crystal; space group; system; theory; calculated band gap Eg [eV]; experiment
RbScTe2; R-3m; +1% uniaxial strain along [1-100], other dimensions held; HSE06; 1.66; -
monoclinic AlPSeS2; C2/m; -; PBEsol+D3(BJ); 0.42; -
spinel Sn3N4; Fd-3m; -; HSE06; 1.64; band gap 1.6 eV (powder, soft X-ray absorption and emission spectroscopy)
tetragonal Au2In3Sn; P-4m2; -; HSE06; 0.00; -